First-principles data

1. praseodymium orthoniobate (C2/c): PBEsol cell volume per atom 13 Å^3/atom
2. NbRhO₄ (Cmmm): HSE06 calculated energy band gap 1.7 eV
3. Sb₂O₆S (P2₁2₁2): PBE total magnetic moment per atom 0.0 Bohr magnetons per atom
4. KNa3Si4 (Cc): r²SCAN ρ 1.78 g cm⁻³, ΔE vs. competing phases 13 meV/atom, cohesive energy per atom 2.92 eV/atom
5. orthorhombic calcium ferrate(IV): r²SCAN cell volume per atom 11 Å^3/atom
6. Cr₂Sr₃O₈ (C2): r²SCAN+U total magnetic moment per atom 0.2 Bohr magnetons per atom [experiment: Cr2Sr3O8 (monoclinic, orbitally ordered, C2/c): saturation moment per atom 0.1515 μB (single crystal, in a saturating field, 1.5 K, pulsed high-field magnetisation)]
7. TiLa₂O₄S (P4/nmm): r²SCANh ΔEf -3.4 eV/atom
8. FeMgF₆ (Cmmm): r²SCAN+U ρ 3.28 g cm⁻³
9. MnAgCs₂Cl₆ (Fm-3m): r²SCAN+U+rVV10 total magnetic moment per atom 0.4 Bohr magnetons per atom
10. AlTc₄Si₃ (I4/mmm): r²SCAN total magnetic moment per atom 0.0 Bohr magnetons per atom
11. CoSr₃O₅ (P6₃): r²SCAN+U (remark: the magnetic order is undecided) total magnetic moment per atom 0.6 Bohr magnetons per atom
12. Zr₂I₃Br (Cm): HSE06 calculated energy band gap 0.7 eV
13. Cr2S3 (C2/m): r²SCAN cell volume per atom 18 Å^3/atom
14. ThBiGdO₂ (Cmce): r²SCAN ρ 10.13 g cm⁻³, cohesive energy per atom 6.51 eV/atom
15. HfGeTe₄ (Cmc2₁): HSE06 calculated smallest valence-to-conduction band separation at the same k-point 0.87 eV
16. hafnium(IV) oxide (P4₂/m): r²SCAN calculated energy band gap 5.2 eV [experiment: HfO2 (phase not stated): band gap 5.5 eV (approximate)]
17. caesium chlorate (P2₁3): PBE calculated energy band gap 5.5 eV
18. NaSbN₂ (I-42d): r²SCAN ΔEf 0.1 eV/atom
19. Tl₃Gd₇C₂ (Cmmm): r²SCAN total magnetic moment per atom 4.3 Bohr magnetons per atom
20. Cd₂Tl₂Te₃ (I-4m2): r²SCAN cell volume per atom 35 Å^3/atom
21. lead(IV) fluoride (I4/mmm): r²SCANh ΔEf -2.0 eV/atom [experiment: formation enthalpy -225.1 kcal/mol (single crystal, 298 K)]
22. Ge₂V₃O₁₀ (P4₂/mnm): r²SCAN+U total magnetic moment per atom 0.0 Bohr magnetons per atom
23. AgSrScTe3 (Cmcm): r²SCAN+rVV10 cell volume per atom 29 Å^3/atom
24. cobalt(II) metavanadate (C2): r²SCAN+U maximum magnetic moment on an individual atom 2.48 μB, saturation magnetisation μ_0M_s 0.00 T, energy of the lowest non-ferromagnetic order relative to the ferromagnetic state -2.5 meV per magnetic atom [experiment: CoV2O6 (C2/m): ordered moment 4.77 μB (for Co, including a large orbital part, at 4 K, by neutron diffraction, on a powder); CoV2O6 (P-1): saturation moment per atom 0.3556 μB (single crystal, in a saturating field, magnetisation)]
25. CsMoF3 (I4/mcm): r²SCAN+U ΔEf -2.6 eV/atom
26. Cu₂Sr₁₃S₅ (P3m1), no spin: r²SCAN cell volume per atom 37 Å^3/atom
27. MgBa₂I₆ (P-3): vdW-DF-cx ΔEf -1.6 eV/atom
28. AlMnNaAs₂ (Pmm2): r²SCAN cell volume per atom 24 Å^3/atom
29. BaY2F8 (C2/m): r²SCAN cell volume per atom 14 Å^3/atom
30. Au₂RbSbP₂ (C2/c): r²SCAN+rVV10 total magnetic moment per atom 0.0 Bohr magnetons per atom
31. scheelite-type barium tungsten oxide (I4₁/a): r²SCAN+rVV10 cell volume per atom 17 Å^3/atom
32. CaSr₂Br₆ (P2₁/c): HSE06 calculated energy band gap 5.7 eV